DFT results

Q: What does r²SCAN+D4 give for tetragonal Al2CuLiS4 (No. 82)?
A: The direction-averaged optical dielectric constant is 4.971, the static refractive index n(0) averaged over directions is 2.229 and the Δn (n_e − n_o) is -0.026.

Q: What does BEEF-vdW give for cubic Ba2FeO6Ti (No. 225)?
A: The lowest ω_opt(Γ) (< 0 if imaginary) is -176.9 cm^-1.

Task: estimate the rSCAN result for hexagonal Li2Ti (No. 191) (in the unit cell of TiAg2).
Answer: computed electronic band gap 0.00 eV

In experiments on unstrained RuAl (Pm-3m), the resistivity is 14.3 μΩ cm (polycrystal, 300 K, van der Pauw).
Task: estimate the r2SCAN meta-GGA result for CsCl-type ruthenium aluminide (uniaxial [001] strain of -3.6%, laterally clamped).
Answer: intrinsic resistivity at 300 K 6.0 μΩ·cm

Q: What does r2SCAN meta-GGA give for orthorhombic Lu2S2Te (No. 71)?
A: The computed electronic band gap is 2.05 eV.

Q: What does rev-vdW-DF2 give for rhombohedral Br2CsIn (No. 166) ((0001)-plane biaxial strain: +2.25%, cell clamped out of plane)?
A: The ΔE vs. the undeformed cell is 4.185 meV/atom and the average in-plane stress (σ_xx + σ_yy)/2 (tensile > 0) is 0.665 GPa.

Experiment gives Pb2O3 (P21/c) a static permittivity of 15 (powder, 300 K, dielectric measurement).
Task: estimate the r2SCAN meta-GGA result for monoclinic lead sesquioxide (No. 14).
Answer: static k value 26.0

Task: estimate the r2SCAN meta-GGA result for Ca4AsTe2Cl (I4/mmm) (remark: without LO-TO splitting).
Answer: top zone-centre optical mode 214 cm^-1

Q: What does DFT (PBEsol) give for monoclinic HfPtS8V2 (No. 12)?
A: The electronic DOS in a window of about ±0.4 eV centered on the Fermi energy is 0.454 states/eV per atom, the spin polarisation near the Fermi level is 47.88 %, the G_H is 26.06 GPa, the aggregate Young's modulus Y (VRH) is 66.04 GPa, the largest atomic spin magnetic moment is 0.893 μ_B and the Poisson's ratio from the Hill-averaged bulk and shear moduli is 0.267.

Task: estimate the r2SCAN meta-GGA result for rhombohedral MgSeTeZn (No. 160) ((0001) biaxial strain, ε = -1.6%).
Answer: volume 27.0 Å3/atom

Q: What does HSE06 hybrid DFT give for tetragonal Cd2HgMgSe4 (No. 121)?
A: The computed minimum direct energy gap is 1.554 eV.

Task: estimate the r2SCAN meta-GGA result for tetragonal BaN2Zr (No. 129) (under an applied pressure of 8 GPa) (remark: without LO-TO splitting).
Answer: top zone-centre optical mode 751 cm^-1

Task: estimate the DFT (PBEsol) result for rhombohedral Ba2LaNbO6 (No. 148) ((0001) biaxial strain, ε = -1.6%).
Answer: ΔE vs. the undeformed cell 5.489 meV/atom and average in-plane stress (σ_xx + σ_yy)/2 (tensile > 0) -3.414 GPa

Q: What does r2SCAN meta-GGA give for tetragonal CdFe2Ti8Zn (No. 139) (uniaxially strained by -0.75% along [001])?
A: The a is 4.190 Å, the unit-cell parameter c is 21.29 Å, the density is 5.976 g cm⁻³, the average distance from each atom to its closest neighbor is 2.695 Å, the shortest center-to-vertex distance in the Fe coordination polyhedron is 2.554 Å and the maximum first-shell Fe–neighbour separation r_max is 2.556 Å.

Task: estimate the rSCAN result for tetragonal HgPb2S4Zn (No. 111) (remark: doubtful: it includes the strain energy of another functional's geometry).
Answer: ΔE_f -0.47 eV per atom

Task: estimate the DFT (PBEsol) result for monoclinic Ga2HgSe2Te2 (No. 5).
Answer: compression modulus 34 GPa

Task: estimate the DFT (PBEsol) result for ZnGeO3 (Amm2).
Answer: lowest ω_opt(Γ) (< 0 if imaginary) 42.18 cm^-1

Task: estimate the HSE06 hybrid DFT result for hexagonal Co6GaGe4Zn (No. 191) (remark: doubtful: the cells may be in different spin or electronic states, so their differences needn't come from the stated change).
Answer: ΔE_f -0.02 eV per atom

Q: What does HSE06 hybrid DFT give for Sc2AuAl3 (Pmm2)?
A: The electronic DOS in a window of about ±0.2 eV centered on the Fermi energy is 0.466 states/eV per atom.

Q: What does r2SCAN meta-GGA give for Ca3SeC3 (P-6m2) (+2% biaxial strain in the (0001) plane, other dimensions held)?
A: The computed minimum direct energy gap is 2.203 eV.

Task: estimate the BEEF-vdW result for trigonal AlAuNiZr (No. 164).
Answer: volume 17.0 Å3/atom

Task: estimate the HSE06 hybrid DFT result for trigonal Mg2Pb3Se3Te3Zn (No. 157).
Answer: ΔE_f -0.73 eV per atom

Task: estimate the optB86b-vdW result for rhombohedral Hg2S5Zn3 (No. 160).
Answer: computed electronic band gap 0.50 eV

Q: What does r²SCAN+D3(BJ) give for triclinic BaCu2GeS3Se (No. 1) ((100) biaxial strain, ε = +1%)?
A: The volume is 22.7 Å3/atom.

Task: estimate the DFT-LDA result for orthorhombic Cd3MgS2SeTe (No. 38).
Answer: compression modulus 56 GPa

Task: estimate the HSE06 hybrid DFT result for monoclinic As2BaSb2Sr3Zn2 (No. 6).
Answer: ΔE_f -1.00 eV per atom

Q: What does DFT (PBEsol) give for AlB4N5 (I-4m2)?
A: The compression modulus is 332 GPa.

Task: estimate the HSE06 hybrid DFT result for rhombohedral potassium hexafluororuthenate(V) (No. 148).
Answer: ΔE_f -2.27 eV per atom

Task: estimate the PET-OMAD-S (machine-learned potential) result for Ca3AlO (Pm-3m).
Answer: speed of sound (longitudinal, polycrystalline) 6.423 km s⁻¹, S-wave velocity of the polycrystalline material 3.872 km s⁻¹ and θ_D from elastic constants 456.1 K

Task: estimate the HSE06 hybrid DFT result for BaCO3 (R3m) (+1% biaxial strain in the (0001) plane).
Answer: computed minimum direct energy gap 6.521 eV, ΔE vs. the undeformed cell 0.849 meV/atom and average in-plane stress (σ_xx + σ_yy)/2 (tensile > 0) 1.014 GPa

Task: estimate the BLYP result for tetragonal AlIr3Ti2 (No. 123).
Answer: electronic DOS in a window of about ±0.2 eV centered on the Fermi energy 0.618 states/eV per atom

Q: What does HSE06 hybrid DFT give for ZrOsSi (P-62m)?
A: The electronic DOS in a window of about ±0.2 eV centered on the Fermi energy is 0.384 states/eV per atom.